Computed values

Task: estimate the PBEsol result for monoclinic AlAs<sub>2</sub>Ga<sub>4</sub>InP<sub>4</sub> (Cm, #8).
Answer: calculated widest gap in the density of states around E<sub>F</sub> 1.188 eV and calculated occupied-unoccupied gap 1.188 eV

Task: estimate the PBE result for HfGeO4 (Cmmm) (under -0.8% of biaxial strain in the (010) plane (on the ordered crystal's own axes)).
Answer: calculated widest gap in the density of states around E<sub>F</sub> 1.789 eV and calculated occupied-unoccupied gap 1.789 eV

Q: What does PBEsol+D3 give for a cadmium atom occupying a lithium lattice site in orthorhombic LS2 (Li<sub>2</sub>Si<sub>2</sub>O<sub>5</sub>) (Ccc2, #37) (12.5% Cd-doped) (remark: doubtful: a missing or small moment may come from starting with too little spin, or none)?
A: The calculated widest gap in the density of states around E<sub>F</sub> is 3.644 eV and the calculated occupied-unoccupied gap is 0.000 eV.

Q: What does BLYP give for a neutral missing cadmium atom in trigonal CdMgTe<sub>2</sub> (P3m1, #156) (36-atom simulation cell)?
A: The calculated widest gap in the density of states around E<sub>F</sub> is 1.625 eV and the calculated occupied-unoccupied gap is 0.000 eV.

Q: What does r²SCAN give for P substituting for S in Pb2SSe (P4/nmm) (12.5% P)?
A: The calculated widest gap in the density of states around E<sub>F</sub> is 0.396 eV and the calculated occupied-unoccupied gap is 0.000 eV.
Experiment gives undoped PbS0.5Se0.5 (alloy, Fm-3m) a band gap of 0.33 eV (300 K).

Q: What does HSE06 give for a neutral missing tellurium atom (next to 3 Ge and 3 Sc) in a sheet of BiGeScTe<sub>4</sub> (28-atom simulation cell)?
A: The calculated widest gap in the density of states around E<sub>F</sub> is 1.072 eV and the calculated occupied-unoccupied gap is 1.072 eV.

Task: estimate the PBEsol result for the neutral hydrogen interstitial in monoclinic CaCoO<sub>6</sub>Si<sub>2</sub> (C2/c, #15) (40-atom simulation cell) (remark: doubtful).
Answer: calculated widest gap in the density of states around E<sub>F</sub> 0.831 eV

Q: What does HSE06@PBE give for a neutral oxygen interstitial in zinc monoxide (ZnO) (36-atom simulation cell)?
A: The calculated widest gap in the density of states around E<sub>F</sub> is 2.434 eV and the calculated occupied-unoccupied gap is 2.434 eV.
In the lab, undoped ZnO (wurtzite, P63mc) shows a band gap of 3.37 eV.

Task: estimate the r2SCAN+rVV10 result for a carbon atom occupying a phosphorus lattice site in trigonal BrPTi (P3m1, #156) (sublattice concentration 1/9).
Answer: calculated widest gap in the density of states around E<sub>F</sub> 1.259 eV and calculated occupied-unoccupied gap 0.000 eV

Q: What does r²SCAN give for a neutral oxygen interstitial in rhombohedral BBe<sub>2</sub>F<sub>2</sub>KO<sub>3</sub> (R32, #155) (36-atom simulation cell)?
A: The calculated widest gap in the density of states around E<sub>F</sub> is 4.706 eV and the calculated occupied-unoccupied gap is 4.706 eV.
In experiments on undoped BBe2F2KO3 (R32), the optical gap is 8.43 eV (UV absorption edge).

Task: estimate the AM05 result for M'-type yttrium orthotantalate.
Answer: calculated widest gap in the density of states around E<sub>F</sub> 4.030 eV and calculated occupied-unoccupied gap 4.030 eV
When YTaO4 (P2/c) is measured, the optical gap is 5.1 eV (at an unstated temperature, from absorption and luminescence, on a powder).

Task: estimate the PBEsol result for a neutral Ge vacancy in α-GeTe (R3m) (32-atom cell) (remark: doubtful).
Answer: calculated widest gap in the density of states around E<sub>F</sub> 0.437 eV and calculated occupied-unoccupied gap 0.000 eV
When undoped GeTe (R3m) is measured, the optical gap is 0.5 eV.

Q: What does r²SCAN give for neutral antisite aluminum on the lithium sublattice in tetragonal gamma-lithium aluminium oxide (32-atom simulation cell)?
A: The calculated widest gap in the density of states around E<sub>F</sub> is 3.678 eV and the calculated occupied-unoccupied gap is 1.817 eV.

Task: estimate the rev-vdW-DF2 result for a zirconium atom occupying a scandium lattice site in trigonal Ge<sub>2</sub>SbScTe<sub>5</sub> (P3m1, #156) (sublattice concentration 1/4).
Answer: calculated widest gap in the density of states around E<sub>F</sub> 0.341 eV and calculated occupied-unoccupied gap 0.000 eV

Task: estimate the PBE result for Fe substituting for Ti in rhombohedral BaTiO3 (R3m) (1 in 7) (remark: doubtful).
Answer: calculated widest gap in the density of states around E<sub>F</sub> 0.797 eV
When undoped BaTiO3 (tetragonal, P4mm) is measured, the band gap is 3.3 eV.

Task: estimate the HSE06@PBE result for monoclinic InS<sub>6</sub>Sb<sub>3</sub> (Cm, #8) (remark: doubtful: the step to a band edge, which was taken from another method's bands, may not hold here).
Answer: calculated widest gap in the density of states around E<sub>F</sub> 0.838 eV and calculated occupied-unoccupied gap 0.838 eV